Simulation summary

Formula; Symmetry; Case; Theory; Remark; Result; experiment
CoGa3; P42/mnm, tetragonal; -; r²SCAN; -; "density 7.28 g/cm³; E_coh 3.50 eV/atom; electronic density of states at the Fermi level N(EF) 0.197 per eV per atom"; -
(C2H6)(S12); R-3m, rhombohedral; -; r2SCAN+rVV10; -; E_form -0.08 eV/atom; -
SrFeO4; Pnma; -; r²SCAN; -; "maximum local magnetic moment 1.27 Bohr magnetons; Js 0.00 T; energy of the lowest non-ferromagnetic order relative to the ferromagnetic state -12.6 meV per magnetic atom"; -
MgNiPdIn; F-43m; (111) surface, no spin; r²SCAN; -; surface formation energy 1.35 J m⁻²; -
Fe2Mn6V7; I4/mmm, tetragonal; -; r²SCAN; -; net magnetization 0.30 μ_B/atom; -
LaSb2 (lanthanum diantimonide); P4/nmm, tetragonal; NSP calculation; r²SCAN; -; E_form -0.89 eV/atom; LaSb2 (Cmce): formation enthalpy = -276 kJ/mol (300 K, direct-reaction isoperibol calorimetry)
MnN8ThU3; I4mm, tetragonal; -; HSE; -; calculated energy band gap 0.69 eV; -
ZrGe7O16; I-4; -; HSE; -; calculated energy band gap 5.84 eV; -
ZnFe2(SeO4)4; P-1; -; r2SCAN+U; -; calculated energy band gap 2.60 eV; -
Ga2MgNd; I41/amd, tetragonal; -; r²SCAN; 4f levels left out; calculated energy band gap 0.00 eV; -
NiCuZnGa; F-43m; -; r²SCAN; -; E_form -0.21 eV/atom; -
Hf5N8Sc; C2/m, monoclinic; -; r²SCAN; -; "density 9.48 g/cm³; E_coh 7.05 eV/atom; electronic density of states at the Fermi level N(EF) 0.322 per eV per atom"; -
O8Ti3Zn2; P3m1, trigonal; -; HSE; -; calculated energy band gap 4.63 eV; -
Ba2HfO6Pb; Fm-3m, cubic; -; HSE; -; calculated energy band gap 3.88 eV; -
LiSr7Bi3Te3; R3; -; r2SCAN+rVV10; -; E_form -1.42 eV/atom; -
TiO(NO3)2 (titanium oxynitrate); Fdd2, orthorhombic; -; HSE; -; "calculated minimum direct band gap 4.63 eV; density 2.65 g/cm³; energy relative to the most stable decomposition products 87 meV atom⁻¹"; -
hexagonal GaInO3; -; -; a learned potential, on slabs that it relaxed and DFT didn't; -; "average surface energy of the equilibrium crystal shape from slabs relaxed with a machine-learned potential rather than DFT 1.52 J m⁻²; surface area share of the dominant form in the equilibrium morphology (slabs relaxed by ML potential, not DFT) 48 %; flatness of the Wulff construction from slabs optimized with a machine-learned interatomic potential and not with DFT 1; Wulff shape elongation (MLIP-relaxed slabs, no DFT relaxation) 1.31; sphericity Ψ of the Wulff construction from slabs optimized with a machine-learned interatomic potential and not with DFT 0.94"; -
Sr3Ti14N21; P3; -; r²SCAN; -; net magnetization 0.00 μ_B/atom; -
CsCuLa2Se4; Cmcm, orthorhombic; -; r2SCAN+rVV10; -; atomic volume 29.9 A^3/atom; volume = 29.83 Å³/atom (diffraction)
BCaLaPd6(211) surface; F-43m, cubic; -; r²SCAN; -; surface formation energy 1.37 J m⁻²; -
PrPdGa2; Cmcm; (010) surface, slab: large; RPBE; -; "C adsorption energy (RPBE) 2.79 eV; E_ads of CO (RPBE) -0.75 eV; difference in adsorption energy (C minus CO) calculated with the RPBE functional 3.54 eV"; -
Ni2SbZr; P63/mmc, hexagonal; compare: mixture; LDA; -; LDA-calculated energy gap 0.00 eV; -
Sc2Mg2Zr4Nb2Al9; R-3m; -; r²SCAN; -; net magnetization 0.00 μ_B/atom; -
AgF8InZr(01-2) surface; P-1, triclinic; -; r²SCAN; -; surface formation energy 0.49 J m⁻²; -